CuSn(NH3)2(OH)6 (P-1): theory against experiment

Volume: calculated: r2SCAN+U+rVV10 7.54 Å³/atom; r2SCAN+D3(BJ) 7.484 Å³/atom; SevenNet-0+D3(BJ) (machine-learned potential) 7.643 Å³/atom; rev-vdW-DF2 7.741 Å³/atom; PET-OMat-S+D3(BJ) (machine-learned potential) 7.638 Å³/atom; r2SCAN+rVV10 7.55 Å³/atom | lab: 7.88 Å³/atom (diffraction)